Ag (Fm-3m, #225), uniaxial strain ε = +3.6% along [110] by SCC-DFTB (tight binding) (remark: doubtful: the differences between the cells may be largely numerical noise or rounding) => DOS within ~0.2 eV of E_F 0.340 states/eV per atom, average band velocity magnitude at E_F 11.65 10⁵ m/s
In2CN (R-3m, #166) by MACE-MPA-0 (machine-learned potential) => formation energy from the elements 0.90 eV per atom
fct FePt by DFT-PBE => mass per unit volume 14.89 g/cm3, ⟨d_NN⟩ 2.695 Å, length of lattice vector a 2.726 Å, c-axis length 3.767 Å, average distance from the Pt site to its 12 nearest neighbors 2.705 Å [experiment: a = 2.724, c = 3.72 Å (X-ray diffraction); FePt (tetraferroplatinum, tetragonal, P4/mmm): density 15.16 g/cm³]
Hf2ZrS6 (C2/m), -3% biaxial strain in the (001) plane by PBE+D3(BJ) => calculated minimum direct band gap 0.834 eV
HfSSe (P3m1, #156), +2% [11-20] uniaxial strain, lateral dimensions fixed by PET-OMAD-S+D3(BJ) (machine-learned potential) (remark: without LO-TO splitting) => maximum zone-center phonon frequency (no LO-TO splitting) 301 cm⁻¹
ordered W0.5Mo0.5Te2 (P2_1/m, #11) by optB88-vdW (remark: doubtful: the average over energy may be far from the value at the Fermi level itself, and can even change the other way) => DOS within ~0.4 eV of E_F 0.331 states/eV per atom
Hf3Nb3Al6C10 (P-3m1, #164) by DFT-PBEsol => DOS within ~0.4 eV of E_F 0.198 states/eV per atom
Fe3Co (Cmmm, #65), uniaxial strain ε = +3% along [010] by DFT-PBE => magnetic moment per atom 2.33 μ_B/atom [experiment: unstrained Fe3Co (phase not stated): saturation moment per atom 2.5 μB (approximate peak value of Fe-Co alloys near this composition)]
CuLaNb2O7 (I-4m2, #119) by SevenNet-l3i5 (machine-learned potential) (remark: without LO-TO splitting) => maximum zone-center phonon frequency (no LO-TO splitting) 766 cm⁻¹
Pd3Au3In2 (R-3m, #166) by DFT-PBE => cell volume per atom 17.8 Å³/atom
CuCo2Ni (I4/mmm, #139) by SevenNet-l3i5 (machine-learned potential) (remark: without LO-TO splitting) => maximum zone-center phonon frequency (no LO-TO splitting) 304 cm⁻¹
SrFeOTe (Cmcm, #63) by DFT-PBEsol => mass per unit volume 5.506 g/cm3, ⟨d_NN⟩ 2.244 Å, length of lattice vector a 4.472 Å, unit-cell parameter b 19.13 Å, c-axis length 4.048 Å, average distance from the Fe site to its 3 nearest neighbors 1.979 Å